{"compound": "Mg3N6SiSn2", "space_group": "P31m, no. 157", "method": "PBE+D3", "cell volume per atom [Å3/atom]": 13.2}
{"compound": "HfO8SnTi2", "space_group": "C2, no. 5", "method": "r2SCAN", "cell volume per atom [Å3/atom]": 10.6}
{"compound": "Si3Ge5", "space_group": "P-43m", "method": "PBE", "cell volume per atom [Å3/atom]": 22.4}
{"compound": "CoFe", "space_group": "R-3m", "method": "MACE-MPA-0 (machine-learned potential)", "cell volume per atom [Å3/atom]": 11.6, "measured": "CoFe (Pm-3m): volume = 11.66 Å³/atom (diffraction)"}